DFT results

Crystal; Symmetry; System; observed; Theory; Remark; Result
OSr; Pm-3m; under 15 GPa pressure; OSr (NaCl structure, Fm-3m) at ambient pressure: smallest direct gap 5.79 eV (2 K, at X); PBEsol+D3; -; calculated minimum direct band gap 2.490 eV
Ba4BrGeITe; P2/m; -; -; SevenNet-l3i5 (machine-learned potential); -; cell volume per atom 43.6 A^3/atom
AsB4P3; Amm2; -; -; GFN1-xTB (tight binding); without LO-TO splitting; highest Γ-point phonon frequency 762 cm^-1
Ag2Ca2MnNi7; Pm; -; -; PBEsol; -; cell volume per atom 13.8 A^3/atom
Rb2PbTe2; Ibam; -; -; HSE06; -; cell volume per atom 47.8 A^3/atom
AsGeSb3SnZn2; P1; -; -; PBEsol; -; longest Sb bond length in the first coordination shell 2.820 Å
cubic O3W; -; under 10 GPa pressure; O3W (P21/c) at ambient pressure: volume 13.24 Å³/atom (diffraction); PBEsol; -; cell volume per atom 13.2 A^3/atom
La2LiAuIn4; Amm2; -; -; PET-OMat-S (machine-learned potential); -; lowest zone-center optical phonon frequency (negative if imaginary) 48.49 cm^-1
CoAg2Cu; P4/mmm; -; -; PBEsol; -; lowest zone-center optical phonon frequency (negative if imaginary) 91.54 cm^-1
FePtPdNi5; P4/mmm; -; -; PBEsol+SOC; -; net magnetic moment μ 0.79 μ_B/atom
Hf3Zr3FeBi2; P-62m; -; -; HSE06; -; density of states N(E) averaged over approximately E_F ± 0.2 eV 0.482 states/eV per atom
hcp Ta; -; -; Ta (P-421m): volume 18.34 Å³/atom (diffraction); PET-OMat-S (machine-learned potential); -; cell volume per atom 18.8 A^3/atom
Ba6MgO2Pb; Fm-3m; under biaxial strain of +2% in the (001) plane; -; AM05; -; density of states N(E) averaged over approximately E_F ± 0.2 eV 0.968 states/eV per atom
Al2Se4Zn; R-3m; under biaxial strain of +3% in the (0001) plane; -; r²SCAN-L; -; CBM effective mass 0.18 m_0
Ni2CuIn5; Imm2; at 16 GPa; -; r2SCAN; -; cell volume per atom 16.6 A^3/atom
W3GeSi5; I4mm; -; -; PBEsol; -; E_f -0.37 eV/atom
CuPS3; C2/m; ordered, space group C2/m, 43% unlike pairs; -; PBEsol; -; E_f -0.03 eV/atom
Al2PSb; I-42d; -0.8% uniaxial strain along [100]; -; MS1; -; calculated band-gap energy 1.64 eV
Al6Si5; R-3c; -; -; PBEsol; -; θ_D^el 525.3 K
AgPt; Fd-3m; -; -; PET-MAD-S 1.6 (machine-learned potential); -; cell volume per atom 16.1 A^3/atom
BrIn; Pm-3m; -; BrIn (Cmcm): smallest direct gap 2.33 eV (2 K, polarised reflection); evGW@r²SCAN; -; calculated minimum direct band gap 2.452 eV
Ag7In; Fmmm; -; -; PET-OMAD-S (machine-learned potential); -; bulk modulus K 106 GPa
Pt3Pd2In; Fddd; at 2.5 GPa; -; PBEsol; -; cell volume per atom 15.3 A^3/atom
Li2SSe3Ta2; P3m1; -; -; r2SCAN; -; calculated band-gap energy 0.79 eV